ZrW2 (Fd-3m), +0.75% biaxial strain in the (001) plane by PBE → density of states N(E) averaged over approximately E_F ± 0.2 eV 0.471 states/eV per atom, strain energy E_s 1.874 meV/atom, mean in-plane stress σ_∥ (positive = tensile) 2.256 GPa
La4LiGaO8 (C2/m) by PBEsol → calculated minimum vertical band gap 2.640 eV
NiFe (P4/nmm), started as P4/nmm by EAM (force field) (remark: doubtful: it relaxed to a cell whose proportions differ from the given one's by over 8%) → cell volume per atom 10.7 Å³ per atom; vs measured: NiFe (P4/mmm): volume 11.49 Å³/atom (diffraction)
titanium(IV) selenide (TiSe₂) (P3̄m1, no. 164), using the SnSe₂ cell parameters by LDA → Fermi velocity averaged over the Fermi surface 2.060 10⁵ m/s, arithmetic mean of the Voigt and Reuss shear moduli 15.61 GPa, polycrystalline Young's modulus (Hill) 33.44 GPa, c11 59.66 GPa, c12 0.21 GPa, c13 0.44 GPa; vs measured: unstrained TiSe2 (trigonal, P-3m1): C11 120 GPa (single crystal, inelastic neutron scattering), C12 42 GPa (single crystal, inelastic neutron scattering)
cinnabar-type cadmium(II) telluride (P3₂21, no. 154) by PBE → c44 16.54 GPa, Poisson's ratio (Hill) 0.324, v_L (polycrystal) 3.089 km/s, polycrystalline transverse sound velocity 1.578 km/s, Θ_D (elastic) 165.3 K; vs measured: CdTe (F-43m): longitudinal speed of sound 3.08 km/s; CdTe (cubic, F-43m): Debye temperature 160 K; CdTe (zincblende, F-43m): Poisson's ratio 0.41, transverse speed of sound 1.7 km/s (300 K)
KO3Br (R3m) by PBEsol → calculated VBM–CBM gap 3.51 eV
Ca2BiTaO6 (P4/mmm) by PBE → formation energy from the elements -2.16 eV/atom
Zr₄CP₄ (I4/mmm, no. 139), biaxial ε_∥ = +0.75%, (001) plane by SevenNet-0 (machine-learned potential) → cell volume per atom 24.5 Å³ per atom